We ran DFT-PBEsol on CaAlGeH (P3m1) and found that its mean atomic volume is 17.1 Å^3/atom. We ran HSEsol on Al2NP (R3m) (-3% biaxial strain in the (0001) plane) and found that its mean atomic volume is 14.1 Å^3/atom. When orthorhombic AlRu$_{7}$ (Fmm2) is calculated with DFT-PBEsol, the mean atomic volume is 13.4 Å^3/atom. We ran SOGGA on AlB2-type B$_{2}$Hf (+1% uniaxial deformation along [1$\bar{1}$00]) and found that its mean atomic volume is 9.8 Å^3/atom. Measurements on unstrained B2Hf (P6/mmm) find a volume of 9.90 Å³/atom (diffraction). When tetragonal Ag$_{4}$ScTi$_{3}$ (I4mm) is calculated with DFT-PBEsol, the mean atomic volume is 17.1 Å^3/atom. When orthorhombic Li$_{2}$NbO$_{6}$Ta (Amm2) (biaxial ε$_{∥}$ = +0.5%, (001) plane) is calculated with vdW-DF2, the mean atomic volume is 14.9 Å^3/atom. We ran GFN1-xTB (tight binding) on tetragonal Ge$_{7}$Sn (P$\bar{4}$m2) and found that its mean atomic volume is 25.2 Å^3/atom. When hexagonal BrHIY (P6$_{3}$mc) (under an applied pressure of 1 GPa) is calculated with HSE06+D3, the mean atomic volume is 23.6 Å^3/atom.